compound & space group & system & functional & remark & result & observed \\
\hline
CaMg$_5$Se$_6$ & C2/m & (0 1 0) face, 17.6 Å thick film & LDA & doubtful: it includes the strain energy of another functional's geometry & surface energy per unit area 1.05 J/m^2 & - \\
MgZn$_3$Sn$_2$O$_8$ & C2/m & S at the O position (next to 1 Mg, 2 Sn and 1 Zn), 1/16 substitution & r²SCAN & - & lattice parameter a 10.76 angstrom; b lattice parameter 6.270 angstrom; c-axis lattice parameter 6.054 angstrom; doped-site bond distance d$_{avg}$, averaged over the 4 nearest neighbours 2.375 angstrom; change in average atomic volume 4.130 % & - \\
CaZnAsH & R$\bar{3}$m & (11$\bar{2}$0) face, 10.2 Å thick film & HISS & - & ionization potential 4.76 eV & - \\
BaInP & Pnma & (1 0 0) face, 7.6 Å thick film & SG4 & doubtful & D(E) averaged from about 0.2 eV below to about 0.2 eV above E$_F$ 0.345 states/eV per atom & - \\
stibnite (antimony(III) sulfide) & - & Se at the S position (2-fold site), 1/24 substitution & r2SCAN-L & doubtful: it includes the strain energy of another functional's geometry & substitution energy 0.11 eV & - \\
Cu5In & P-62m & (10-10) surface, 4.0 Å film & HISS & doubtful: it includes the strain energy of another functional's geometry & surface energy per unit area 1.43 J/m^2 & - \\
Cu3Au-type CrPt$_3$ & - & - & LDA & - & total magnetic moment per atom 0.64 μ_B/atom & net moment = 0.63 μB/atom (from the magnetisation, on an annealed alloy) \\
Sr$_3$Au$_4$Al$_2$ & C2/m & - & PBEsol & - & heat of formation -0.67 eV/atom & - \\
SrAg$_2$Zn & R3m & (11$\bar{2}$0) face, 6.8 Å thick film & HSE06 & doubtful: the cells may differ in a second way, such as a distortion that only some of them made, so their differences needn't come from the stated change & D(E) averaged from about 0.2 eV below to about 0.2 eV above E$_F$ 0.430 states/eV per atom & - \\
GeSiCSn & Pmc2$_1$ & Ga at the Si position, 1/8 substitution & TM & doubtful: it includes the strain energy of another functional's geometry & substitution energy 0.50 eV & - \\
Mg$_2$ZnCd$_2$O$_5$ & Cm & - & SevenNet-0 (machine-learned potential) & - & K$_0$ 107 GPa & - \\
TaNb$_2$WSe$_8$ & Pmm2 & neutral Nb-site vacancy (site 1 of 2), 48-atom supercell, elemental reference states & rVV10 & doubtful: this method may have relaxed the cell to another structure than the given one & defect formation energy 3.99 eV & - \\